Calculated properties

According to PBEsol, Ti8FeCo3In4 (P1) (at 4 GPa) has a volume of 15.8 Å³/atom. At the B3LYP level, GeBi₂S₂Te₂ (No. 25) (at 1 GPa) shows a volume of 32.5 Å³/atom. At the r2SCAN+D3(BJ)-ATM+SOC level, C₄TeS₅ (No. 7) (at 2 GPa) shows a volume of 18.3 Å³/atom. According to rVV10, Ga₂Fe₂O₅ (No. 164) (spins alternating (11-20) planes) has a volume of 11.5 Å³/atom. At the rVV10 level, C₁₂H₁₂Cl₄AgN₂ (No. 2) shows a volume of 11.6 Å³/atom. At the vdW-DF3-opt2 level, zircon scandium vanadate (-2.4% uniaxial strain along [001]) shows a volume of 11.7 Å³/atom. When unstrained ScVO4 (I41/amd) is measured, the volume is 11.79 Å³/atom (296 K, diffraction). At the PBEsol level, Bi₂GeO₅ (No. 36) shows a volume of 14.5 Å³/atom. Experiment gives it a volume of 14.46 Å³/atom (diffraction). According to MACE-MPA-0 (machine-learned potential), Pb4HgS4Te (I4/m) has a volume of 30.4 Å³/atom. According to SevenNet-l3i5 (machine-learned potential), TaPt2Pd (Pmmn) (+1.6% biaxial strain in the (001) plane) has a volume of 16.1 Å³/atom. According to rVV10, C₂N₂Se₃ (No. 62) (at 1 GPa) has a volume of 19.9 Å³/atom. In the lab, C2N2Se3 (Pnma) at ambient pressure shows a volume of 21.32 Å³/atom (125 K, diffraction). At the PET-OMat-S (machine-learned potential) level, ZrNi2In5 (I4/mmm) shows a volume of 19.2 Å³/atom. According to HSE06, SnTa₃Ge₅ (No. 5) has a volume of 16.7 Å³/atom.